First-principles data

When a sheet of FeNiSe4 (C2/m) (1 layer) is calculated with HSEsol (remark: doubtful: this k-mesh is coarse for a metal), the WF is 5.34 eV. We ran optB86b-vdW on Mg2SeTe (I-42d) and found that its theoretical min. direct gap is 2.329 eV. We ran HISS on the (111) Y₆Al₂C surface (Fm3̄m) (slab thickness = 11.1 Å) and found that its electronic density of states near the Fermi level (within about 0.2 eV) is 0.505 states/eV per atom. We ran PBEsol on Cu2GeS3 (Cmc21) and found that its ΔEf is -0.37 eV per atom. Experiment gives Cu2GeS3 (Cc) a formation enthalpy of -214 kJ/mol (by electromotive force measurements). We ran GW (G0W0@r2SCAN) on BaAu₂SnSe₃S (P1) and found that its theoretical Eg is 1.97 eV. When a neutral vacant indium site (next to 3 N and 1 P) in In₄Al₂N₃P₃ (Cm) (cell size N_atoms = 36) is calculated with HSEsol, the electronic density of states near the Fermi level (within about 0.4 eV) is 0.184 states/eV per atom. When indium replacing palladium (site 1 of 4) in Pt₃Pd₇ (P1̄) (substituted fraction x = 1/21) is calculated with HSE06, the electronic density of states near the Fermi level (within about 0.4 eV) is 1.022 states/eV per atom. When V2Mo5 (C2/m) is calculated with BEEF-vdW (remark: doubtful: it includes the strain energy of another functional's geometry), the ΔEf is -0.10 eV per atom. When the (010) ZnGePAs surface (Cc) (slab thickness = 11.8 Å) is calculated with r2SCAN, the VBM depth below vacuum is 5.35 eV. We ran MACE-MPA-0 (machine-learned potential) on HfNiAuAl (P3̄m1) and found that its compression modulus is 156 GPa. When the (110) surface of TaNi2Al3 (P4/mmm) (8.1 Å film) is calculated with WC, the WF is 4.35 eV. When a neutral Lu vacancy in LuAlO3 (Imma) (40-atom cell, from the pure elements) is calculated with r2SCAN, the E_f is 13.27 eV. We ran MACE-MPA-0+D3(BJ) (machine-learned potential) on Bi₆Se₂S₄Te₃ (Cm) and found that its ΔEf is -0.40 eV per atom. We ran SCAN+rVV10 on the (101) Ca₅Ga surface (P4/mmm) (slab thickness = 10.9 Å) and found that its WF is 2.87 eV. We ran r2SCAN on cadmium replacing indium (9-fold site) in AgIn₅ (I4/mcm) (substituted fraction x = 1/20) and found that its substitution energy E_sub is -0.06 eV. We ran OFR2 on TiSn3S5Se3 (P1) and found that its electronic density of states near the Fermi level (within about 0.4 eV) is 0.261 states/eV per atom. We ran r2SCAN on MnCrF₅ (C2/c) and found that its a is 8.595 Å, its length of lattice vector b is 6.280 Å and its c is 7.367 Å. Experimentally, it has a = 8.586, b = 6.291, c = 7.381 Å (structure determination, on the paper's own axes). We ran r2SCAN+SOC on Ta₄Mo (I4/mmm) and found that its electronic density of states near the Fermi level (within about 0.2 eV) is 1.119 states/eV per atom. When aluminum replacing tin in AuSnBi (P3m1) (substituted fraction x = 1/9) is calculated with rMS-RPBEl (remark: doubtful: it includes the strain energy of another functional's geometry), the substitution energy E_sub is 0.19 eV. When a neutral oxygen interstitial in MgCd₄Zn₃O₈ (P3m1) (cell size N_atoms = 48) is calculated with PBEsol, the theoretical gap between the highest occupied and lowest unoccupied levels is 0.000 eV. When the (100) surface of GdCu2Si2 (I4/mmm) (4.0 Å film) is calculated with MACE-MPA-0 (machine-learned potential), the surface energy is 1.42 J m⁻². We ran HISS on the (001) surface of Rb (I4/mmm) (5.3 Å film) and found that its WF is 1.94 eV. Experimentally, Rb (Im-3m) has a work function of 2.13 eV (approximate, photoelectric threshold). We ran vdW-DF2 on Hf₃Ti₃C₂N₄ (P4mm) and found that its electronic density of states near the Fermi level (within about 0.4 eV) is 0.318 states/eV per atom. When a neutral S vacancy in WSSe (Pnnm) (24-atom cell) is calculated with LDA, the theoretical width of the largest electronic gap close to EF is 0.418 eV and the theoretical gap between the highest occupied and lowest unoccupied levels is 0.418 eV. Experimentally, WSSe (P3m1) has an optical gap of 1.89 eV (film, 1 layer, 4 K, reflectance contrast and photoluminescence).